Simulation summary

HISS gives HgSnAs2 (I-42d, tetragonal) an atomic volume of 27.8 Å³ per atom.

evGW@r2SCAN predicts that AgHfVO5 (C2/c) has a calculated band gap of 5.06 eV.

HSE06 predicts that CaSnSb2O8 (Cmmm, orthorhombic) (remark: without LO-TO splitting) has a highest phonon wavenumber at q = 0 (without LO–TO splitting) of 788 1/cm.

r2SCAN+D3(BJ)-ATM predicts that LuHfSbO6 (P312) has a lowest optical-branch frequency at the BZ center (negative for an imaginary mode) of 83.39 1/cm, a mean electronic dielectric constant ε∞ of 3.920, a static refractive index n(0) averaged over directions of 1.980 and an optical anisotropy Δn (ne − no) of -0.163.

revPBE0 gives RbScMnCl6 (P312) an atomic volume of 32.2 Å³ per atom.

r2SCAN predicts that Mg5ZnO6 (P4/mmm, tetragonal) (+2% biaxial strain in the (001) plane) has a strain component in the direction normal to (001) of -1.320 %.

PBEsol gives NiRhF6 (R-3, rhombohedral) (+1.2% biaxial strain in the (0001) plane) an atomic volume of 11.9 Å³ per atom.

HSE06 gives CoSb3 (Im-3, cubic) a calculated band gap of 0.68 eV. Measurements on it find a band gap of 0.23 eV (skutterudite).

r2SCAN-L predicts that Gd3AlC (Pm-3m, cubic) has a net magnetic moment μ of 4.23 Bohr magnetons per atom.

HSE06 gives TaIr5 (P2/m, monoclinic) an electronic DOS in a window of about ±0.4 eV centered on the Fermi energy of 0.453 states/eV per atom.

HSE06 predicts that Ga3AlN3P (P3m1, trigonal) has a B0 of 151 GPa.

PBEsol+D3 predicts that monoclinic Cu2GeS3 (Cc) (-1.5% biaxial strain in the (001) plane) has a calculated band gap of 0.19 eV. Experiment gives unstrained Cu2GeS3 (Cc) a band gap of 1.59 eV (exciton photoluminescence).